First-principles data

formula & space group & measured & theory & remark & result \\
\hline
fluorite cadmium fluoride & Fm$\bar{3}$m & volume = 13.03 Å³/atom (diffraction) & r2SCAN-L & - & V/N 13.2 Å3/atom \\
TbB2 & P6/mmm & - & revPBE+D3 & - & ΔH$_f$ -0.62 eV per atom \\
CdI2-type germanium diiodide & - & formation enthalpy = -92 kJ/mol (298 K) & OFR2 & - & ΔH$_f$ -0.29 eV per atom \\
LiTi$_2$O$_4$ spinel & - & - & r2SCAN+U & the same as without the splitting, since it is a metal in r²SCAN+U & highest zone-center phonon frequency with LO-TO splitting 637 cm-1 \\